First-principles data

AlB3P4 (No. 215) (uniaxial strain ε = +3% along [111]) was studied in DFT-LDA, where its calculated smallest direct gap equals 0.623 eV. MgZnO2 (P3m1) (+3% biaxial strain in the (0001) plane, other dimensions held) was studied in PBE0@PBE, where its calculated smallest direct gap equals 4.005 eV. Measurements on MgZnO2 (alloy, P63mc) find a band gap of 4.5 eV (film). γ-InSe (R3m) (-1% uniaxial strain along [0001]) was studied in DFT-LDA, where its calculated smallest direct gap equals 0.165 eV. In experiments on unstrained InSe (rhombohedral, R3m), the smallest direct gap is 1.35 eV. Ge3CO8 (No. 5) was studied in HSE03, where its calculated smallest direct gap equals 5.151 eV. Within GGA-PBEsol, a 2D slab of HfSSe is found to have a calculated smallest direct gap of 1.534 eV. silver bismuth oxide (AgBiO2) (No. 12) was studied in GGA-PBE, where its calculated smallest direct gap equals 1.974 eV. ordered W0.5Mo0.5S1.5Te0.5 (No. 156) (biaxially strained by +1.5% in the (0001) plane) was studied in DFT-LDA, where its calculated smallest direct gap equals 1.104 eV. monoclinic HfO2 (P21/c) (-1.5% uniaxial strain along [100]) was studied in GGA-PBE, where its calculated smallest direct gap equals 4.073 eV. In experiments on unstrained HfO2 (monoclinic, P21/c), the smallest direct gap is 5.61 eV (powder, 300 K, diffuse reflectance).